How well do first-principles methods describe InPS4 (I-4)?

C11: calculated: PET-OMAD-S+D3(BJ) (machine-learned potential) 55.17 GPa; LDA 44.25 GPa; PBEsol 36.64 GPa; r2SCAN 38 GPa; PET-OMAD-S (machine-learned potential) 32.74 GPa; PET-OMat-S+D3(BJ) (machine-learned potential) 36.34 GPa; PBE 29.71 GPa | lab: 43.68 GPa (Brillouin scattering)
Band gap: calculated: HSE06+D3 3.54 eV; PBE0 4.29 eV; HSE03 3.20 eV; rev-vdW-DF2 2.17 eV; r²SCAN0, on the r²SCAN structure 4.47 eV; LDA 2.14 eV; HSE06 3.49 eV; r2SCAN 2.87 eV; PBEsol 2.25 eV; GW (G0W0@r²SCAN) 3.95 eV; GW (G0W0@PBE) 3.55 eV; PBE 2.34 eV; HLE17, on the r²SCAN structure 2.88 eV; PBE0, on the r²SCAN structure 4.20 eV | lab: 3.44 eV
C44: calculated: PBEsol 18.86 GPa; PBE 15.28 GPa; PET-OMAD-S (machine-learned potential) 17.79 GPa; PET-OMAD-S+D3(BJ) (machine-learned potential) 24.81 GPa; PET-OMat-S+D3(BJ) (machine-learned potential) 21.78 GPa; LDA 22.33 GPa; r2SCAN 20.3 GPa | lab: 22.8 GPa (Brillouin scattering)
Lattice constant a: calculated: BEEF-vdW 5.856 Å; LAK 5.763 Å; r²SCAN0 5.728 Å; r2SCAN 5.753 Å; PBEsol 5.649 Å; HSE06 5.789 Å; LDA 5.515 Å; revTPSS 5.801 Å; optB86b-vdW 5.64 Å; vdW-DF3-opt2 5.622 Å; PBE0 5.77 Å; r²SCANh 5.746 Å; revPBE+D3 5.493 Å; PBE 5.849 Å | lab: 5.6 Å (tetragonal); 5.623 Å (tetragonal); 5.59 Å (tetragonal)
C12: calculated: PBE 2.18 GPa; r2SCAN 5.1 GPa; PET-OMat-S+D3(BJ) (machine-learned potential) 7.51 GPa; PET-OMAD-S+D3(BJ) (machine-learned potential) 22.7 GPa; PBEsol 4.86 GPa; PET-OMAD-S (machine-learned potential) 4.64 GPa; LDA 10.09 GPa | lab: 9.02 GPa (Brillouin scattering)
C66: calculated: r2SCAN 12.3 GPa | lab: 13.6 GPa (Brillouin scattering); 13.92 GPa (Brillouin scattering)
C33: calculated: PET-OMat-S+D3(BJ) (machine-learned potential) 34.94 GPa; PBE 28.26 GPa; PET-OMAD-S (machine-learned potential) 30.02 GPa; PET-OMAD-S+D3(BJ) (machine-learned potential) 40.89 GPa; PBEsol 32.84 GPa; LDA 39.65 GPa; r2SCAN 35.1 GPa | lab: 40.56 GPa (Brillouin scattering)
Lattice constant c: calculated: PBE0 9.116 Å; optB88-vdW 9.17 Å; vdW-DF-cx 9.02 Å; rVV10 9.229 Å; PBEsol 8.962 Å; r2SCAN 9.046 Å; SCAN 9.007 Å; MS2 8.93 Å; r²SCAN0 9.042 Å; BEEF-vdW 9.226 Å; rev-vdW-DF2 9.114 Å; HSE06 9.08 Å; PBE 9.144 Å; LDA 8.909 Å | lab: 9.02 Å (tetragonal); 9.058 Å (diffraction)
C13: calculated: r2SCAN 20.6 GPa; PBE 14.63 GPa; LDA 25.69 GPa; PET-OMat-S+D3(BJ) (machine-learned potential) 23.05 GPa; PBEsol 19.35 GPa; PET-OMAD-S+D3(BJ) (machine-learned potential) 22.78 GPa; PET-OMAD-S (machine-learned potential) 18.44 GPa | lab: 23.8 GPa (Brillouin scattering)
Density: calculated: r²SCAN+rVV10 3.16 g/cm³; HSE06 2.98 g/cm³; r²SCAN0 3.07 g/cm³; PBEsol 3.182 g/cm³; HSE06+D3 3.28 g/cm³; optB86b-vdW 3.14 g/cm³; r2SCAN 3.04 g/cm³; PBE 2.91 g/cm³; B3LYP 2.77 g/cm³; HSEsol 3.17 g/cm³; rev-vdW-DF2 3.13 g/cm³; LDA 3.358 g/cm³ | lab: 3.177 g/cm³ (tetragonal, calculated from X-ray cell); 3.16 g/cm³ (tetragonal)